DFT results

GGA-PBEsol gives SnSb (P6₃/mmc) a calculated band-gap energy of 0.00 eV. When SnSb (phase not stated) is measured, the band gap is 0 eV (a metal, no gap). GGA-PBEsol gives a thin (11-20)-oriented layer of Li (~8 Å thick) a vacuum work function of 2.90 eV. r²SCAN predicts that Pb₅SSe₂Te₂ (R3m) has a cell volume per atom of 30.9 Å^3/atom. GGA-PBE predicts that AlInPAs(11-20) surface (R3m) (6.1 Å slab) (remark: doubtful: it includes the strain energy of another functional's geometry) has a surface energy σ of 0.62 J/m². GGA-PBE gives antimony substituting for copper (Sb_Cu) in Rh₂CuS₄ (I4₁/amd) (1-in-4 replacement) (remark: doubtful) a N(E) within ~0.4 eV of EF of 0.321 states/eV per atom. PW91 predicts that SnScSe₂I(100) surface (I-4m2) (9.0 Å slab) has an E_vac − E_VBM of 5.71 eV. r²SCAN+D3(BJ) predicts that Sn₂SSe₃ (P2/m) has a unit-cell edge length a of 6.555 Å, a lattice parameter b of 3.788 Å and a lattice parameter c of 12.34 Å. PET-OMat-S (machine-learned potential) predicts that CuPdSn8 (C222) has a cell volume per atom of 25.0 Å^3/atom. PBE+D3 predicts that a freestanding sheet of GaTeCl (Pnnm) (1-layer slab) has an E_vac − E_VBM of 6.57 eV. AM05 predicts that the (100) surface of TiFeB2 (Pmn21) (9.1 Å film) (remark: not the ground state) has a N(E) within ~0.2 eV of EF of 0.607 states/eV per atom, a degree of spin polarisation around EF of -8.33 % and a maximum local spin moment of 1.110 μ_B. rVV10 gives neutral interstitial sulfur (Sᵢ) in WTaS₂Se₂ (P3m1) (vs. pure elements, 24 atoms/cell) a formation energy of 1.61 eV. GGA-PBEsol predicts that a neutral cesium-site vacancy (V_Cs) in MnCs₂F₆ (Fm-3m) (36-atom simulation cell) has an avg. 1NN radial relaxation around the defect (+ outward, − inward) of 0.086 Å and a max. displacement of host atoms of 0.097 Å. GGA-PBE predicts that AgK₂As (Cmcm) (remark: doubtful) has a static εr of 12.7. GGA-PBEsol gives Sc₃InAlN₅ (Imm2) a calculated density of 5.255 g cm⁻³, an average nearest-neighbor distance of 2.164 Å, a unit-cell edge length a of 3.139 Å, a lattice parameter b of 4.475 Å, a lattice parameter c of 15.60 Å and an average bond length from Al to its 6 closest atoms of 2.159 Å. PW91 predicts that a (110) film of AlN (about 11 Å thick, with Ga for the outermost Al) has an E_vac − E_VBM of 5.92 eV. LDA predicts that a sheet of orthorhombic SiP (Cmc21) (2 layers) has a calculated band-gap energy of 1.38 eV. In experiments on bulk SiP (Cmc21), the band gap is 1.71 eV.